Simulation summary

crystal, space group, case, method, remark, magnetic moment [μB/atom], lab value
PdNi2Al, P4/mmm, at 5 GPa, revTPSS, -, 0.18, -
ScMnGe, P-62m, -, TPSS, -, 0.96, -
LaRh2NiB, P4/mmm, in the ScRh2NiB lattice, r2SCAN+rVV10, -, 0.00, -
VSe, P63/mmc, (0001) in-plane biaxial strain of -0.8%, DFT-LDA, not the ground state, 0.87, -
GdOF, P4/nmm, -, DFT (PBEsol), -, 2.33, -
Na2CrSnI6, R3, -, HSE06 hybrid DFT, -, 0.40, -
In2CuO4, P4/ncc, on the lattice of Bi2CuO4, r2SCAN+D3(BJ)-ATM, -, 0.14, -
Sc3Mn2Pd, P4/mmm, -, r2SCAN+SOC, -, 1.09, -
Cs2MoOF5, I4mm, -, BEEF-vdW, -, 0.11, -
PtNi3O6, R3, -, LDA+U, -, 0.00, -
MnIn2, P4/mmm, -, DFT (PBEsol), -, 0.69, -
MnFe2Al3, Cmmm, in the MnFe2Ga3 lattice, r2SCAN meta-GGA, -, 0.00, -
MnCo3B2, Fmm2, -, DFT (PBEsol), -, 0.85, -
TiFeCoSi, F-43m, (001) in-plane biaxial strain of +1.5%, r2SCAN meta-GGA, -, 0.25, unstrained TiFeCoSi (F-43m): saturation moment per atom = 0.3108 μB (magnetometry)
VO3, P6322, -, LDA+U, "doubtful: the run may have ended in a false, metastable or unconverged electronic or spin state", 0.00, -
Co2Si, P-62m, -, DFT (PBEsol), -, 0.54, -
Ba2SrRuO6, I4/m, (001) in-plane biaxial strain of -0.5%, SOGGA11, not the ground state, 0.20, -
Ti2Co2Ag, Immm, -, DFT-LDA, -, 0.00, -
In2MnCdF6, Fm-3m, in the In2MnZnF6 lattice, OFR2, -, 0.50, -
MoAu5, Cmmm, -, r2SCAN+rVV10, not the ground state, 0.50, -
stannite-type Cu2CoGeSe4, -, -, HSE12, -, 0.00, -
perovskite SrFeO3, -, -, SOGGA, -, 0.69, "saturation moment per atom = 0.7 μB (in a saturating field, 4 K, pulsed-field magnetization along [111])"
AgNi2AlO4, I-42m, (110) in-plane biaxial strain of +1.2%, r2SCAN+rVV10, -, 0.50, -
NbRhCo4, F-43m, -, HISS, -, 1.21, -
FeGe3Se2Te2, Cm, -, DFT-LDA, not the ground state, 0.45, -
ZnV2O4, Fd-3m, -, r2SCAN+rVV10, not the ground state, 0.57, -
VPd3, Fmmm, -, optB86b-vdW, -, 0.12, -
CrAl2ScN, P4/mmm, in the CrFe2ScN lattice, DFT-LDA, -, 0.00, -
HfZrCrN3, C2, -, HSE06 hybrid DFT, -, 0.47, -
Ca2Rh3, Immm, -, HSE06 hybrid DFT, -, 0.29, -
Fe7Ga, I4/mmm, (110) in-plane biaxial strain of +1.5%, HSE06 hybrid DFT, -, 2.52, -
L21 MnFe2Ga, -, -, OFR2, not the ground state, 0.51, -